Computed values

Compound & Symmetry & System & experimental value & Method & Calculated smallest direct gap [eV] \\
\hline
Al2AsSb & R3m, no. 160 & +1.5% equibiaxial strain in (0001), other strain components zero & - & PBEsol0 & 1.688 \\
Al6PAs5 & P3m1, no. 156 & - & - & GGA-PBEsol & 1.944 \\
tetragonal strontium molybdate(VI) & - & ε_[001] = +1%, uniaxial & - & HSE06@PBE & 5.532 \\
Ge2SbAlS5 & - & sheet & - & GGA-PBEsol & 0.756 \\
Mo4S7Se & Pm & -3% biaxial strain in the (001) plane & - & PBE+D3(BJ) & 1.110 \\
SnSO4 (tin(II) sulfate) & - & nanosheet & - & HSE06@PBE & 5.584 \\
Zn2SnMgO4 & P-42m, no. 111 & pressure: 8 GPa & - & GGA-PBE & 0.959 \\
Ga2InAlAs4 & P-4m2, no. 115 & ε_[110] = -2.25%, uniaxial & - & HSE06@PBE & 1.038 \\
GaInS2 & P-6m2, no. 187 & - & - & HSE03 & 1.733 \\
Cs2PdCl6 (cesium hexachloropalladate) & Fm-3m, no. 225 & - & - & HSE06@PBE & 2.713 \\
AlInGa6N8 & P-42m, no. 111 & under biaxial strain of +0.5% in the (001) plane & - & HSE06@PBE & 2.756 \\
BiSbTe3 & - & nanosheet, biaxial in-plane strain ε = +1.5% & - & HSE06@PBE & 1.345 \\
TiSnPb2O6 & P4mm, no. 99 & - & - & PBE0 & 4.061 \\
HfSiO4 & Ima2 & -1% uniaxial strain along [100] & - & HSE06@PBE & 6.053 \\
CdPbSeTe & P3m1, no. 156 & - & - & WC & 1.041 \\
MgCaOS & R3m, no. 160 & - & - & GW (G0W0 from PBEsol) & 3.777 \\
GaS & - & sheet, +0.5% uniaxial strain in its plane, at right angles to a shortest lattice vector & - & r2SCAN meta-GGA & 2.867 \\
rutile manganous fluoride & - & - & band gap = 9.0 eV (rutile) & GGA-PBE & 2.160 \\
KCsO & F-43m, no. 216 & - & - & PBE0 & 4.533 \\
SnSi3C4 & P-43m & -3.6% uniaxial strain along [111], other dimensions held & - & GW (G0W0 from PBE) & 2.344 \\
Pb2HfSnO6 & Pmm2 & - & - & r2SCAN meta-GGA & 3.055 \\
cubic perovskite TiSnO3 & - & - & - & GGA-PBE & 1.183 \\
Ge3Si3N8 & R3, no. 146 & under biaxial strain of -3.6% in the (0001) plane & - & GLLB-SC & 4.997 \\
CdZn3O4 & Imm2 & on the lattice of MgZn3O4 & CdZn3O4 (alloy, P63mc): band gap = 2.46 eV (film, near-band-edge luminescence) & GGA-PBEsol & 0.542 \\